First-principles data

Ba2Ir2RhAuB4 in C222; r2SCAN+rVV10; V/N 18 A^3/atom
Y2SbSe in C2/m; PBEsol; V/N 26 A^3/atom
β-tin, uniaxial strain ε = -1% along [001]; r²SCAN; V/N 27 A^3/atom [experiment: unstrained Sn (I41/amd): volume 27.05 Å³/atom (diffraction)]
Y2SSe2 in C2/m; LDA; V/N 26 A^3/atom
RhNaRb2H6 in P-3m1; HSE06; V/N 18 A^3/atom
AlGeP in P3m1; PBEsol; V/N 21 A^3/atom
NbPtGa in F-43m, -1% uniaxial strain along [001]; LDA; V/N 17 A^3/atom
chalcopyrite silver aluminum sulfide in I-42d, under 1.5 GPa; MACE-MPA-0+D3(BJ) (machine-learned potential); V/N 20 A^3/atom [experiment: AgAlS2 (I-42d) at ambient pressure: volume 20.80 Å³/atom (diffraction)]
Ca3SrTeS3 in Amm2; r²SCAN; V/N 27 A^3/atom
LaMg4Ba in F-43m; LAK; V/N 32 A^3/atom
Zn2AuSrGe in I4mm; AM05; V/N 20 A^3/atom
BiSbGeO5 in Cm, uniaxial strain ε = +0.8% along [001]; HSE06; V/N 15 A^3/atom
Au2Al2Se3Te in C2; PBEsol; V/N 25 A^3/atom
SrTe2O6 in R3; r2SCAN+D3(BJ); V/N 15 A^3/atom
Ga3InPAs3 in Amm2; PBEsol; V/N 23 A^3/atom
Ga2Zr in P6/mmm; r²SCAN; V/N 18 A^3/atom [experiment: Ga2Zr (Cmmm): volume 17.69 Å³/atom (diffraction)]